DFT results

Sr2AuAsO6 in C2/m (+0.75% biaxial strain in the (010) plane) was studied in r²SCAN, where its energy difference ΔE with respect to the unstrained lattice equals 0.850 meV atom⁻¹ and its mean in-plane stress σ∥ (positive = tensile) equals 1.628 GPa.

Sn3Rb2Te5 in C2/m was studied in r²SCAN, where its avg. 1NN shell distance (Sn site) equals 3.029 Å.

Ga4CdO7 in C2/c was studied in B3PW91, where its calculated minimum direct band gap equals 4.014 eV.

InLuO3 in R3c was studied in PBEsol (remark: doubtful), where its harmonic average of the effective mass of holes over crystal directions equals 1.504 m0.

Sn2Pb2SeTe3 in C2/m was studied in B1WC, where its calculated bandgap energy equals 0.67 eV.

Cu6Pt5Ni3Co2 in P1 (P1 chemical order, 41% hetero-pairs) was studied in r²SCAN, where its volume equals 12.6 Å³ per atom.

Within SOGGA11, Cs3H2F in Cmcm is found to have an effective mass of electrons of 0.82 m0.

Within PBEsol, TiHfSi4 in F222 is found to have a density of states N(E) averaged over approximately EF ± 0.2 eV of 0.345 states/eV per atom.

Within PBEsol, Y2ZnSi in P4/mmm (on the lattice of La2ZnSi) (remark: doubtful) is found to have a density of states N(E) averaged over approximately EF ± 0.2 eV of 0.571 states/eV per atom.

Ga5Co4Mn in P4/mmm was studied in AM05 (remark: doubtful: it includes the strain energy of another functional's geometry), where its formation energy per atom equals -0.28 eV per atom.

ErCu2As2 in P-3m1 (on the lattice of UCu2As2) was studied in PBEsol, where its magnetization M equals 0.53 μB/atom.

Al4GaAs5 in I-4m2 was studied in mTASK, where its calculated minimum direct band gap equals 2.640 eV.

CuNi4Nd in Cmmm (biaxially strained by +1.5% in the (001) plane) was studied in vdW-DF2 (remark: doubtful), where its density of states N(E) averaged over approximately EF ± 0.2 eV equals 0.944 states/eV per atom and its electron spin polarization in an energy window around EF equals 18.12 %.

IrGa in Pnma was studied in WC, where its density of states N(E) averaged over approximately EF ± 0.4 eV equals 0.625 states/eV per atom.

Within CAM-B3LYP, CdUBa2O6 in Fm-3m is found to have a volume of 16.3 Å³ per atom.

Within PBEsol, Al2LaSi2 in P-3m1 is found to have a calculated bandgap energy of 0.00 eV.

BeCu2GeS4 in C2 was studied in B3PW91, where its lowest photon energy hν with α ≥ 10 μm⁻¹ equals 3.314 eV, its reflectivity at 589 nm equals 21.25 %, its RI at 589 nm equals 2.710, its optical constant k at λ = 589 nm equals 0.000, its RI at 193 nm equals 2.782 and its optical constant k at λ = 193 nm equals 1.080.

Within HSE06@PBE, Zn5SnTe6 in P3m1 is found to have a calculated bandgap energy of 0.99 eV.

alpha-oxygen (O) (initialized in the C2/c phase) was studied in r2SCAN+D3(BJ), where its magnetization M equals 1.00 μB/atom.

Within HSE06, NiLa3O in Pm-3m is found to have a density of states N(E) averaged over approximately EF ± 0.2 eV of 0.699 states/eV per atom.

Within SOGGA11, ReCu4Te3Se in Cm is found to have a calculated bandgap energy of 0.00 eV.

Within SevenNet-0 (machine-learned potential), SnGaLa in P6/mmm (remark: without LO-TO splitting) is found to have a highest optical phonon frequency at Γ of 204 1/cm.

Within r²SCAN, SnAg2BeTe3S in P1 is found to have a volume of 27.8 Å³ per atom.

NiPd2Sc in P4/mmm (moments aligned ferromagnetically) was studied in LDA, where its magnetization M equals 0.00 μB/atom.

Within BEEF-vdW, Cd2GeO4 in I4/mmm is found to have a lowest zone-centre optic mode frequency (negative when imaginary) of -79.65 1/cm, a lowest photon energy hν with α ≥ 10 μm⁻¹ of 2.484 eV, a reflectivity at 589 nm of 18.51 %, a RI at 589 nm of 2.461, an optical constant k at λ = 589 nm of 0.319 and a RI at 193 nm of 2.102.

Within r2SCAN+D3(BJ), CuAgIrBr6 in R3 (-2.4% biaxial strain in the (0001) plane) is found to have a density of states N(E) averaged over approximately EF ± 0.2 eV of 0.675 states/eV per atom, an electron spin polarization in an energy window around EF of -79.73 %, a maximum atom-resolved spin moment of 0.394 μB, an energy difference ΔE with respect to the unstrained lattice of 7.766 meV atom⁻¹ and a mean in-plane stress σ∥ (positive = tensile) of -2.108 GPa.

Within PBEsol+DMFT, TiTe3 in P4/mmm (biaxially strained by -2% in the (110) plane) is found to have a calculated bandgap energy of 0.00 eV.

Within r²SCAN, ZnMg3O4 in Cmmm is found to have a formation energy per atom of -2.61 eV per atom.

Within r²SCAN, In2TlRbCl4 in P2/m (remark: doubtful) is found to have a harmonic average of the effective mass of holes over crystal directions of 0.451 m0.

Within PBEsol, Cu3RhLa4 in Pmm2 (remark: without LO-TO splitting) is found to have a highest optical phonon frequency at Γ of 146 1/cm.

scheelite-type ZrSiO4 (biaxially strained by +1.5% in the (110) plane) was studied in rigid-ion Morse (force field), where its volume equals 10.1 Å³ per atom. Experiment gives unstrained ZrSiO4 (I41/a) a volume of 9.81 Å³/atom (diffraction).

S in Pnnm (biaxially strained by +3% in the (001) plane) was studied in HSE06+D3(BJ), where its calculated bandgap energy equals 3.31 eV. In the lab, unstrained S (native sulfur, Fddd) shows a band gap of 2.6 eV (approximate).